Formula, Space group, Case, Method, Remark, Volume [Å³/atom], lab value
MgHf2C, No. 194, -, r2SCAN-L, -, 18.0, -
Cd3Zn3S2Se4, No. 156, uniaxial strain ε = -0.8% along [1-100], r2SCAN+D3(BJ)-ATM, -, 24.2, -
B11 TiCu, -, "(100) biaxial strain, ε = -1.2%", hybrid DFT (HSE06), -, 14.1, unstrained TiCu (P4/nmm): volume 14.22 Å³/atom (diffraction)
Mg3ZnSi2O8, No. 8, -, DFT (r2SCAN), -, 8.7, -
Ge2SiC, No. 115, uniaxial strain ε = +1.5% along [110], DFT (LDA), -, 16.1, -
NaTlO, No. 166, -, MACE-MPA-0+D3(BJ) (machine-learned potential), -, 18.7, -
Hf3TiC2N2, No. 187, -, SevenNet-l3i5 (machine-learned potential), -, 11.8, -
Na2SnGeBr6, No. 146, -, DFT (r2SCAN), doubtful: this method may have relaxed the cell to another structure than the given one, 34.3, -
MgPb2Fe2S5, No. 160, -, PET-OMat-S (machine-learned potential), -, 20.0, -
LaCN2Cl, No. 11, -, PET-OMAD-S (machine-learned potential), -, 16.0, volume 15.92 Å³/atom (diffraction)
α-PbO2-type SnO2, Pbcn, -, CHGNet 0.3.0 (machine-learned potential), -, 12.4, SnO2 (P42/mnm): volume 11.97 Å³/atom (diffraction)
AgInS2, P-4m2, -, SOGGA, -, 23.5, AgInS2 (R-3m): volume 19.76 Å³/atom (diffraction)